At the HSEsol level, Pb2ZrTiO6 (P4mm) shows a computed E_g^dir of 3.326 eV.

According to PET-OMat-S (machine-learned potential), MgTa₂O₆ (Cmmm) has a G_H of 88.44 GPa, a Young's modulus (Voigt–Reuss–Hill average) of 227.3 GPa, a Poisson's ratio (Hill) of 0.285, a longitudinal sound velocity v_l (polycrystalline) of 6.250 km/s, a shear sound speed (polycrystalline) of 3.426 km/s and a Debye temperature from elastic wave velocities of 499.4 K.

At the PET-OMAD-S (machine-learned potential) level, Sn₃Ge₆C (R3m) shows an elastic stiffness c44 of 23.79 GPa, a Poisson's ratio (Hill) of 0.336, a longitudinal sound velocity v_l (polycrystalline) of 3.870 km/s, a shear sound speed (polycrystalline) of 1.925 km/s and a Debye temperature from elastic wave velocities of 223.8 K.

At the PET-OMat-S (machine-learned potential) level, SrMg₂La (Fm-3m) (remark: without LO-TO splitting) shows a highest phonon wavenumber at q = 0 (without LO–TO splitting) of 181 cm⁻¹.

At the rMS-RPBEl level, MnRh2In (P4/mmm) shows a magnetic moment per atom of 1.14 μ_B/atom.

According to DFT (PBEsol), NiCu2 (Cmcm) has a compression modulus of 189 GPa.

According to rVV10, Si₂H₂Cl₄ (P2₁/c) has an average volume per atom of 22.3 A^3/atom.

At the PET-OMat-S (machine-learned potential) level, ordered Sc₃Zn₀.₅Hg₀.₅N (R32) shows a formation energy from the elements of -1.05 eV atom⁻¹.

According to DFT (PBEsol), Pd₇Tl (Fm-3m) has a compression modulus of 184 GPa.

At the SevenNet-0 (machine-learned potential) level, SnTe (P6₃/mmc) shows an average volume per atom of 33.4 A^3/atom. In the lab, SnTe (Fm-3m) shows a volume of 31.55 Å³/atom (diffraction).

According to r²SCAN+D3(BJ), C₁₂H₁₂P₂S₂ (P-1) (at 3 gigapascals) has an average volume per atom of 9.4 A^3/atom.

According to DFT (PBEsol), Sc2Pt8As (P4/mmm) has an average volume per atom of 15.8 A^3/atom.

At the r2SCAN meta-GGA level, Ti3Rh6In2Sn (Immm) shows a ρ of 9.911 g cm⁻³, a nearest-neighbor distance averaged over all atoms of 2.726 Å, a lattice constant a of 4.194 Å, a cell parameter along the b axis of 7.051 Å, a c-axis length of 12.57 Å and an average nearest-neighbor distance at the 12-coordinate In site of 2.818 Å.

At the DFT (PBEsol) level, Fe₂Si (P-3m1) (magnetic ordering: ferromagnetic) shows an average volume per atom of 10.4 A^3/atom.

According to EAM (force field), PdCu₄ (Immm) (remark: without LO-TO splitting) has a highest phonon wavenumber at q = 0 (without LO–TO splitting) of 250 cm⁻¹.

According to r2SCAN meta-GGA, ordered In₀.₈Ga₀.₂As (I-4) has a compression modulus of 60 GPa.

At the r²SCAN+D3(BJ) level, orthorhombic ZnSnN₂ (Pna2₁) shows a computed E_g^dir of 0.572 eV.

At the PET-OMat-S (machine-learned potential) level, V₆ReMn (Cmmm) shows a compression modulus of 209 GPa.

At the r2SCAN meta-GGA level, Au₅Li₄ (I4/mmm) shows an average volume per atom of 16.3 A^3/atom.

According to EAM (force field), Au₂Ag₃ (R-3m) has a compression modulus of 122 GPa.

According to HSE06 hybrid DFT, GaAl₃P₃Bi (R3m) has a formation energy from the elements of -0.42 eV atom⁻¹.

According to RPA@r²SCAN, ordered Ba₀.₅Sr₀.₅O (P4/mmm) has a formation energy from the elements of -2.87 eV atom⁻¹.

According to WC, Nb₂CrAg (P4/mmm) (remark: doubtful: it includes the strain energy of another functional's geometry) has a formation energy from the elements of 0.22 eV atom⁻¹.

At the optB86b-vdW+SOC level, VCo6Ge (P4/mmm) shows a magnetic moment per atom of 0.55 μ_B/atom.

At the r2SCAN meta-GGA level, Ba₂CaRu₃O₉ (R-3m) (same cell size and shape as Ba₂SrRu₃O₉) shows a nearest-neighbor distance averaged over all atoms of 2.155 Å and an average nearest-neighbor distance at the 12-coordinate Ca site of 2.862 Å.

At the rVV10 level, C₇H₇IN₂Te (P-1) (at 2 gigapascals) shows an average volume per atom of 12.0 A^3/atom.

At the r2SCAN meta-GGA level, CuAgSb2Se4 (Pmn21) shows a formation energy from the elements of -0.23 eV atom⁻¹.

According to r2SCAN meta-GGA, NaAlZr₂O₆ (Pmm2) has an average volume per atom of 13.3 A^3/atom.

At the r²SCAN-L level, Ir₂Si (I4/mmm) (same cell size and shape as Pt₂Si) shows a density of states N(E) averaged over approximately E_F ± 0.2 eV of 0.851 states/eV per atom and a ⟨v_F⟩ of 6.219 10⁵ m/s.

At the HSE06 hybrid DFT level, RuCoNi₂Si₈ (R-3m) (at 6 gigapascals) shows a density of states N(E) averaged over approximately E_F ± 0.4 eV of 0.201 states/eV per atom.

At the SevenNet-l3i5 (machine-learned potential) level, Sc₃SnC₂ (P6₃/mmc) shows a compression modulus of 94 GPa.

At the r2SCAN meta-GGA level, ordered AgAl₀.₅Ga₀.₅Se₂ (I-4) (+1.6% (001) biaxial strain) shows an out-of-plane strain normal to (001) of -2.455 %.